Computed values

Compound; Space group; System; Functional; Volume [Å^3/atom]; expt.
Ni5O8; R-3m; -; r2SCAN+U; 10.2; -
Sn7Ba4Na2Sb2O24; P-1, No. 2; -; r²SCAN; 15.4; -
AgThLiAsP; P3m1, No. 156; treated as non-magnetic; HSEsol; 20.8; -
Sn2Ti2Bi4BaO15; Cmc21, No. 36; -; r²SCAN; 13.7; -
NaAlGe2Si; P3m1; -; r2SCAN+rVV10; 21.2; -
Zr5Al4; P63/mcm; -; r²SCAN; 19.9; -
ScSrS2; R-3m, No. 166; -; r²SCAN; 21.8; -
CaInGaO4; P21/c; -; HSE06; 11.4; -
Na4Ag3Al10Si4; I4/mmm; -; r²SCAN; 19.7; -
rhombohedral KIO3; -; -; r²SCAN; 17.9; KIO3 (P1): volume = 17.78 Å³/atom (diffraction)
Ga2FeN3; Pmn21, No. 31; -; r²SCAN; 11.3; -
Nb4Ca3NaO12; Pm, No. 6; -; r²SCAN; 12.1; -